Simulation summary

B3LYP gives ordered Rb0.5K0.5Cl (P4/mmm, no. 123) a calculated max. energy gap near EF of 6.960 eV and a calculated ε(lowest unoccupied) − ε(highest occupied) of 6.960 eV.
HSE06@PBE predicts that a neutral Al-on-Ga antisite (site 3 of 4) in Ga2AlN3 (Cm) (24-atom cell) has a calculated max. energy gap near EF of 4.100 eV and a calculated ε(lowest unoccupied) − ε(highest occupied) of 4.100 eV. When Ga2AlN3 (alloy, P63mc) is measured, the band gap is 4.09 eV (film, photoluminescence peak).
HSE06@PBE gives Mo substituting for Te in CsLiTeO4 (I-4) (1 in 4) a calculated max. energy gap near EF of 4.704 eV and a calculated ε(lowest unoccupied) − ε(highest occupied) of 4.704 eV.
RPBE+D4 gives Na substituting for Mg (site 1 of 2) in Mg2SiO4 (P-3m1) (12.5% Na) a calculated max. energy gap near EF of 4.746 eV and a calculated ε(lowest unoccupied) − ε(highest occupied) of 0.000 eV. In the lab, undoped Mg2SiO4 (forsterite, Pnma) shows a band gap of 8.7 eV (300 K, normal-incidence specular reflectance).
vdW-DF predicts that ScInSi2O7 (C2) has a calculated max. energy gap near EF of 3.749 eV and a calculated ε(lowest unoccupied) − ε(highest occupied) of 3.749 eV.
DFT-PBE gives a neutral C vacancy in C (Fd-3m) (54-atom cell) a calculated max. energy gap near EF of 2.070 eV and a calculated ε(lowest unoccupied) − ε(highest occupied) of 0.000 eV. When undoped C (diamond, Fd-3m) is measured, the band gap is 5.5 eV (300 K).
PBE+D3(BJ) gives a neutral Ga vacancy (site 4 of 4) in ordered GaTe0.25Se0.5S0.25 (P3m1, no. 156) (cell size N_atoms = 32) a calculated max. energy gap near EF of 0.780 eV and a calculated ε(lowest unoccupied) − ε(highest occupied) of 0.000 eV.
DFT-PBEsol predicts that In substituting for Zn in wurtzite ZnSe (P63mc) (1 in 18) has a calculated max. energy gap near EF of 1.042 eV and a calculated ε(lowest unoccupied) − ε(highest occupied) of 0.000 eV. In the lab, undoped ZnSe (wurtzite, P63mc) shows a band gap of 2.8 eV (0 K, direct).
DFT-PBEsol gives ordered Mg0.5Zn0.5O (P-6m2, no. 187) a calculated max. energy gap near EF of 1.161 eV and a calculated ε(lowest unoccupied) − ε(highest occupied) of 1.161 eV. When Mg0.5Zn0.5O (alloy) is measured, the band gap is 4.5 eV (film, metastable solid solution).
HSE06@PBE predicts that silicon dioxide (Ima2, no. 46) has a calculated max. energy gap near EF of 7.470 eV and a calculated ε(lowest unoccupied) − ε(highest occupied) of 7.470 eV. Measurements on SiO2 (phase not stated) find a band gap of 9.0 eV (indirect).
DFT-PBEsol gives substitutional O on the N site (next to 3 Ga and 3 Sc) in ordered Sc0.75Ga0.25N (R-3m, no. 166) (substituted fraction x = 1/16) a calculated max. energy gap near EF of 0.486 eV and a calculated ε(lowest unoccupied) − ε(highest occupied) of 0.000 eV.
PBE0@PBE gives ordered Hf0.5Zr0.5SiO4 (I-4m2, no. 119) a calculated max. energy gap near EF of 7.588 eV and a calculated ε(lowest unoccupied) − ε(highest occupied) of 7.588 eV.
PBEsol+D3(BJ) gives substitutional Zn on the In site (next to 1 In and 3 Te) in ordered In0.5Ga0.5S0.25Te0.75 (P3m1, no. 156) (substituted fraction x = 1/8) a calculated max. energy gap near EF of 0.431 eV and a calculated ε(lowest unoccupied) − ε(highest occupied) of 0.000 eV.
hybrid DFT (HSE06) predicts that substitutional P on the C site (site 1 of 5) in silicon carbide (P3m1, no. 156) (substituted fraction x = 1/20) has a calculated max. energy gap near EF of 1.753 eV and a calculated ε(lowest unoccupied) − ε(highest occupied) of 0.000 eV. Experimentally, undoped SiC (4H, P63mc) has a band gap of 3.25 eV (298 K).
HSE06@PBE predicts that α-lead monoxide (P4/nmm, no. 129) has a calculated max. energy gap near EF of 2.013 eV and a calculated ε(lowest unoccupied) − ε(highest occupied) of 2.013 eV. In experiments on it, the band gap is 1.9 eV (tetragonal alpha-PbO, optical measurement).
revPBE gives substitutional N on the O site (site 4 of 6) in Zn2CdMg3O6 (P3m1, no. 156) (substituted fraction x = 1/18) a calculated max. energy gap near EF of 1.183 eV and a calculated ε(lowest unoccupied) − ε(highest occupied) of 0.000 eV.